We ran PBE+D3(BJ) on 1T-TiSe2 (space group P-3m1) (biaxially strained by -1.5% in the (0001) plane) (remark: without LO-TO splitting) and found that its ω_max(Γ) is 322 1/cm. We ran LDA on NiAg (space group P4/mmm) and found that its average Fermi velocity is 2.722 10⁵ m/s and its maximum local spin moment is 0.211 μB. Experimentally, Pd2Si (P-62m) at ambient pressure has a volume of 13.94 Å³/atom (diffraction). We ran AM05 on Pd2Si (space group P6_3/mmc) (under 3 GPa) and found that its average volume per atom is 13.6 Å³ per atom. We ran rev-vdW-DF2 on Ta2O5 (space group Pmmn) and found that its me* is 0.47 m_e. When HfMoCN (space group P3m1) is calculated with PET-OMat-S (machine-learned potential), the bulk elastic modulus is 287 GPa. We ran PBE0@PBE on double perovskite Cs2AgSbCl6 (space group Fm-3m) (-3% strain along the [001] axis, no transverse cell relaxation) and found that its calculated band gap is 2.85 eV. We ran PET-OMat-S (machine-learned potential) on TiHfN2 (space group P-6m2) (remark: without LO-TO splitting) and found that its ω_max(Γ) is 581 1/cm. When Zr2WMoN4 (space group Cm) (biaxially strained by +1% in the (001) plane) is calculated with LAK, the electronic density of states near the Fermi level (within about 0.2 eV) is 0.273 states/eV per atom.